DFT (LDA) run on HgY in Pm-3m (remark: without LO-TO splitting) finished: highest zone-center phonon frequency = 105 cm⁻¹
DFT (PBEsol) run on Fe2AlGe in P4/mmm (remark: without LO-TO splitting) finished: highest zone-center phonon frequency = 388 cm⁻¹
r2SCAN+rVV10 run on PbO in P63mc (remark: without LO-TO splitting) finished: highest zone-center phonon frequency = 505 cm⁻¹
rev-vdW-DF2 run on 2H-MoTe2 in P63/mmc, -1% biaxial strain in the (0001) plane (remark: without LO-TO splitting) finished: highest zone-center phonon frequency = 286 cm⁻¹ [lab value: unstrained MoTe2 (P63/mmc): highest zone-centre phonon = 290 cm⁻¹ (micro-Raman)]
DFT (r2SCAN) run on Cd2Sn2AsP2Sb in C2 (remark: without LO-TO splitting) finished: highest zone-center phonon frequency = 313 cm⁻¹
DFT (r2SCAN) run on FeCo2Sn4 in I4/mmm (remark: doubtful; without LO-TO splitting) finished: highest zone-center phonon frequency = 224 cm⁻¹
DFT (PBEsol) run on Ta2AlC MAX phase in P63/mmc, -1.2% biaxial strain parallel to (10-10) (remark: without LO-TO splitting) finished: highest zone-center phonon frequency = 700 cm⁻¹
hybrid DFT (HSE06) run on Ga2AlBP4 in P3m1, +1.5% biaxial strain parallel to (10-10) (remark: without LO-TO splitting) finished: highest zone-center phonon frequency = 692 cm⁻¹
SevenNet-0 (machine-learned potential) run on Y2ZnGeO6 in R3 (remark: without LO-TO splitting) finished: highest zone-center phonon frequency = 616 cm⁻¹
hybrid DFT (HSE06) run on hexagonal diamond elemental silicon in P63/mmc, shear strain of +3% between the [1-100] and [0001] directions (remark: without LO-TO splitting) finished: highest zone-center phonon frequency = 524 cm⁻¹ [lab value: unstrained Si (4-layer polytype, P63/mmc): highest zone-centre phonon = 516 cm⁻¹ (powder, Raman at room temperature)]
DFT (PBEsol) run on InAl4N5 in Imm2 (remark: without LO-TO splitting) finished: highest zone-center phonon frequency = 768 cm⁻¹
DFT (PBEsol) run on Ge5C in P21 (remark: without LO-TO splitting) finished: highest zone-center phonon frequency = 571 cm⁻¹
MACE-MPA-0+D3(BJ) (machine-learned potential) run on ordered Cd0.6Hg0.4Se in I-4m2, +2% strain applied along the [100] axis (remark: without LO-TO splitting) finished: highest zone-center phonon frequency = 183 cm⁻¹
SevenNet-l3i5 (machine-learned potential) run on Ca3TaO4 in P2/c (remark: without LO-TO splitting) finished: highest zone-center phonon frequency = 578 cm⁻¹
DFT (r2SCAN) run on CsNbCl6 in R-3, at 8 GPa (remark: without LO-TO splitting) finished: highest zone-center phonon frequency = 398 cm⁻¹
DFT (LDA) run on lead monosulfide in P21/m, under 3 GPa (remark: without LO-TO splitting) finished: highest zone-center phonon frequency = 268 cm⁻¹ [lab value: PbS (Fm-3m) at ambient pressure: highest zone-centre phonon = 65 cm⁻¹ (at 300 K)]